We ran rVV10 on Co1 Ir2 Mo1 in P4/mmm, tetragonal (remark: doubtful: it includes the strain energy of another functional's geometry) and found that its formation energy per atom is -0.13 eV per atom.

We ran SevenNet-0 (machine-learned potential) on As1 Ga2 In2 P1 Sb2 in P2, monoclinic (superlattice period 1 + 1) and found that its bulk modulus B0 is 44 GPa.

We ran HSE06 on C2 Cu2 N2 S1 Se1 in P3m1, trigonal (superlattice period 1 + 1) and found that its hole conductivity effective mass (directional harmonic mean) is 0.629 m₀.

When Cr1 Hf1 N2 in I41/amd, tetragonal is calculated with PBEsol, the V/N is 10.2 Å3/atom.

We ran LDA on NbCo2 in Fd-3m (remark: doubtful: it includes the strain energy of another functional's geometry) and found that its formation energy per atom is -0.25 eV per atom. In experiments on it, the formation enthalpy is -13.7 kcal/mol (298 K).

We ran PBEsol on α-TiPd and found that its unit cell dimension a is 4.526 Å, its b is 2.761 Å, its unit-cell edge length c is 4.836 Å, its mass density is 8.479 g/cm³, its avg. NN distance rNN is 2.705 Å and its average nearest-neighbor distance around Pd (CN = 12) is 2.773 Å. Measurements on TiPd (Pmma) find a = 4.55 Å (powder, X-ray diffraction, on the paper's own axes).

When Sn3Pb3SeSTe4 in P1 (2 + 2 superlattice) is calculated with r²SCAN, the formation energy per atom is -0.43 eV per atom.

We ran PBEsol on Ti3Te in Cmcm and found that its DOS near EF (about ±0.4 eV) is 1.004 states/eV per atom.

We ran r²SCAN on Ag1 Au8 Cu1 In2 in Pmmm, orthorhombic (superlattice period 1 + 1) and found that its mass density is 15.43 g/cm³, its avg. NN distance rNN is 2.833 Å, its unit cell dimension a is 4.825 Å, its b is 4.831 Å, its unit-cell edge length c is 9.125 Å and its average nearest-neighbor distance around Ag (CN = 10) is 2.916 Å.

We ran r²SCAN+D3(BJ) on Hf1 S8 V1 W2 in Pma2, orthorhombic (superlattice period 2 + 2) and found that its average nearest-neighbor distance around Hf (CN = 6) is 2.498 Å.

When NbTiWCo in P4mm is calculated with PET-OMat-S (machine-learned potential), the formation energy per atom is -0.09 eV per atom.

When Fe3 Ni1 Pd2 Pt2 in I4mm, tetragonal (superlattice period 1 + 1) is calculated with mBEEF, the computed band gap Eg is 0.00 eV.

When Pb1 S1 Se1 in P2/m, monoclinic (superlattice period 1 + 1) is calculated with LDA, the absorption edge at α = 10 μm⁻¹ is 0.881 eV, the reflectance at 589 nm is 37.12 %, the refractive index at a wavelength of 589 nm is 3.560, the k at 589 nm is 1.361, the refractive index at a wavelength of 193 nm is 1.370 and the k at 193 nm is 1.784.

When Cu5 Mo1 Rh1 Ta1 in Cm, monoclinic (superlattice period 2 + 2) is calculated with PET-OMat-S (machine-learned potential), the V/N is 13.5 Å3/atom.

When Ru is calculated with r²SCAN, the unit cell dimension a is 2.705 Å, the unit-cell edge length c is 4.257 Å, the mass density is 12.44 g/cm³, the avg. NN distance rNN is 2.640 Å and the average nearest-neighbor distance around Ru (CN = 12) is 2.673 Å. Experimentally, Ru (P63/mmc) has a = 2.705, c = 4.281 Å (hcp (A3), 293 K) and a density of 12.41 g/cm³ (hcp, 298 K, uncertain).

When Ag2 Hg1 Pd4 Zn1 in P4/mmm, tetragonal (superlattice period 1 + 1) is calculated with HSE06 (remark: doubtful: it relaxed to a cell whose proportions differ from the given one's by over 8%), the DOS near EF (about ±0.4 eV) is 0.213 states/eV per atom.